Calculated properties

- ZrMoN2 (zirconium molybdenum nitride) [No. 187], ε_biax = +0.5% in the (0001) plane: DFT-PBEsol lattice parameter a 2.994 angstrom, lattice constant c 5.550 angstrom, mass density 8.296 g/cc, ⟨dNN⟩ 2.182 angstrom, shortest center-to-vertex distance in the Zr coordination polyhedron 2.290 angstrom, longest Zr–neighbour distance in the first coordination sphere 2.290 angstrom
- MgMnSSe, sheet, with the lattice vectors of MnFeSSe: DFT-r2SCAN (remark: doubtful) electron work function 4.94 eV
- cubic calcium hafnate, P = 12 GPa: GW (G0W0@LDA) theoretical minimum direct band gap 6.259 eV
- Ag2InVO5 [P4mm]: DFT-PBE mass density 6.129 g/cc, ⟨dNN⟩ 2.067 angstrom, lattice parameter a 3.912 angstrom, lattice constant c 8.170 angstrom, mean bond length between the V site and its 5 nearest neighbours 1.923 angstrom
- ordered Zr0.25Ti0.75O2 [No. 21], (010) plane strained biaxially by +2.4%, remaining dimensions unchanged: GFN1-xTB (tight binding) strain-induced change in total energy 12.66 meV atom⁻¹, mean biaxial stress (tension positive) 7.282 GPa
- Au [Im-3m]: DFT-PBE average Fermi velocity 14.11 10⁵ m/s
- cubic barium chloride [No. 225]: MACE-MPA-0 (machine-learned potential) atomic volume 34.2 Å³/atom; vs observed: volume = 32.95 Å³/atom (diffraction)
- BiGeSbTe4, sheet: DFT (LDA) (remark: doubtful) VBM depth below vacuum 5.38 eV
- GeSiSn [No. 74]: GFN1-xTB (tight binding) atomic volume 26.1 Å³/atom
- cubic PbHfO3 [Pm-3m]: DFT-PBEsol theoretical band gap Eg 2.35 eV; vs observed: PbHfO3 (perovskite, Pbam): band gap = 3.4 eV (optical measurement)
- PdCo3GeSi3 [Pm]: SevenNet-l3i5 (machine-learned potential) (remark: doubtful: it relaxed to a cell whose proportions differ from the given one's by over 8%) VRH shear modulus G 44.64 GPa, E_Hill 122.0 GPa
- ordered InSe0.5S0.5, sheet, +1.2% in-plane biaxial strain: DFT-PBE (remark: doubtful) electron affinity 4.72 eV
- ZrSnS4 (zirconium tin sulfide), sheet, uniaxial strain of +2.4% in the sheet plane, transverse to the shortest primitive vector: DFT-r2SCAN in-plane transverse strain -0.437 %
- Heusler Co2MnSi: PET-OMat-S (machine-learned potential) bulk modulus 209 GPa
- HfTi2TaO8 (hafnium titanium tantalum oxide) [No. 44], with the lattice vectors of HfTi2VO8: DFT-PBEsol magnetic moment per atom 0.07 μB per atom
- ScGaO3 (scandium gallium oxide) [No. 161]: PW91 electron effective mass 0.50 m_0
- PbHfO2S [Pmm2], at 8 GPa: MACE-MPA-0 (machine-learned potential) atomic volume 16.7 Å³/atom
- KNa2AgO2 [I4mm]: DFT-r2SCAN electron effective mass 0.71 m_0
- HfZrO3S [Pmm2]: DFT-PBE (remark: doubtful: it relaxed to a cell whose proportions differ from the given one's by over 8%) atomic volume 17.3 Å³/atom
- Li5InP (lithium indium phosphide) [No. 123]: DFT-PBE theoretical band gap Eg 0.00 eV
- Sb2SeTe2, sheet: DFT (LDA) (remark: doubtful) VBM depth below vacuum 5.09 eV
- aluminium phosphide (AlP) [No. 187]: DFT-PBEsol E_form -0.17 eV atom⁻¹; vs observed: AlP (F-43m): formation enthalpy = -166.5 kJ/mol (single crystal, 298 K)
- Ge7Si3 [R3m]: Tersoff (force field) bulk modulus 82 GPa
- Li-Zn-Au-Sn compound LiZnAuSn [No. 216], with the lattice vectors of LiScAuSn: DFT-PBEsol theoretical band gap Eg 0.00 eV
- Co-Pd compound CoPd [No. 12]: DFT-PBE atomic volume 13.3 Å³/atom
- rhombohedral lanthanum gallate, +1.5% [0001] uniaxial strain: r²SCAN+D4 strain-induced change in total energy 2.313 meV atom⁻¹, uniaxial stress σ (positive in tension) 4.202 GPa
- PtS2, sheet: DFT-r2SCAN (remark: doubtful) reciprocal of the direction-averaged inverse hole effective mass 0.761 m_0
- Ba2TiSnO6 (barium titanium tin oxide) [No. 99], (001) plane strained biaxially by +1%, remaining dimensions unchanged: HSEsol theoretical minimum direct band gap 4.051 eV
- Bi3SbTe6 [No. 8], ε_biax = +2% in the (100) plane: PBE+D3(BJ) (remark: doubtful: the gap is so narrow that the bands may be crossed or inverted) theoretical band gap Eg 0.07 eV
- La5Pb3Br [P63/mcm]: DFT-PBEsol wavenumber of the lowest-lying optical phonon at the Brillouin zone centre (negative if imaginary) 35.14 cm^-1
- Li-Co-Cu-In compound Li4CoCuIn2 [No. 160], ε_biax = +0.75% in the (11-20) plane: MACE-MPA-0 (machine-learned potential) atomic volume 15.7 Å³/atom
- HfN [P-6m2]: DFT (LDA) E_form -1.78 eV atom⁻¹; vs observed: HfN (Fm-3m): formation enthalpy = -374 kJ/mol, or -1.938 eV/atom (298 K)